ordered Cd$_{0.25}$Zn$_{0.75}$O (space group P3m1, trigonal)
functional: HSE06@PBE
computed band gap: 1.6 eV
experimental value: Cd0.25Zn0.75O (alloy, P63mc): band gap = 2.46 eV (film, near-band-edge luminescence)

hafnium orthosilicate (space group I4$_1$/amd, tetragonal), +2.25% shear strain between [100] and [001]
functional: optB88-vdW
computed band gap: 5.3 eV
experimental value: unstrained HfSiO4 (amorphous): band gap = 6.0 eV

ordered PbZr$_{0.5}$Ti$_{0.5}$O$_3$ (space group P4/mmm, tetragonal)
functional: DFT (PBEsol)
V/N: 13 Å3/atom

Sn2Ge2SeTe3 (space group Cm), -1.5% uniaxial strain along [001]
functional: r2SCAN meta-GGA
longest Ge–X distance (X = first-shell neighbor): 3.348 angstrom

ordered Mg$_{0.5}$Cd$_{0.25}$Hg$_{0.25}$Te (space group Cm, monoclinic)
functional: DFT (PBE)
V/N: 35 Å3/atom

ordered Na$_{0.5}$Li$_{0.5}$LaSn$_2$O$_6$ (space group Pm, monoclinic)
functional: DFT (PBEsol)
mean distance d$_{avg}$ of the 6 nearest atoms from the Sn site: 2.075 angstrom

AuGaSTe (space group Aem2, orthorhombic)
functional: DFT (PBEsol)
E$_{form}$: -0.2 eV/atom

HfN (space group P63mc)
functional: DFT (PBEsol)
DOS within ~0.2 eV of E$_F$: 0.695 states/eV per atom
average electron speed at the Fermi level: 3.880 10⁵ m/s
energy difference ΔE with respect to the P63/mmc phase: 506.5 meV per atom

ordered MgSn$_{0.5}$Ge$_{0.5}$O$_3$ (space group R3, rhombohedral)
functional: rigid-ion Morse (force field)
remark: without LO-TO splitting
highest-frequency Γ mode without LO–TO splitting: 810 1/cm

cubic vanadium mononitride
functional: CHGNet 0.3.0 (machine-learned potential)
ΔE relative to the WC-type structure: 43.62 meV per atom

ordered MgS$_{0.5}$Se$_{0.5}$ (space group R3m, rhombohedral)
functional: PBE+D3(BJ)
elastic constant C$_{33}$: 79.54 GPa
elastic constant C$_{44}$: 14.27 GPa

Si$_7$C (space group P-43m, cubic)
functional: DFT-LDA
remark: doubtful
DOS within ~0.2 eV of E$_F$: 0.048 states/eV per atom

Ca$_2$TiVO$_6$ (space group P4/mmm, tetragonal), at 3 GPa
functional: DFT (PBEsol)
remark: doubtful
net magnetic moment μ: 0.0 μB/atom

V$_3$NbC$_3$Si (space group Immm, orthorhombic)
functional: PET-OMAD-S (machine-learned potential)
Voigt–Reuss–Hill shear modulus: 102.8 GPa
polycrystalline Young's modulus (Hill): 268.4 GPa
ν$_H$: 0.305
longitudinal wave velocity of the polycrystalline aggregate: 7.856 km s⁻¹
polycrystalline transverse sound velocity: 4.159 km s⁻¹
Debye temperature from elastic constants: 625.8 K

zinc blende ZnSe (space group F-43m, cubic)
functional: r2SCAN meta-GGA
V/N: 23 Å3/atom
experimental value: volume = 22.55 Å³/atom (diffraction)

Ba$_3$TaTi$_2$O$_9$ (space group Cmmm, orthorhombic), -0.5% uniaxial strain along [001]
functional: DFT (PBEsol)
V/N: 13 Å3/atom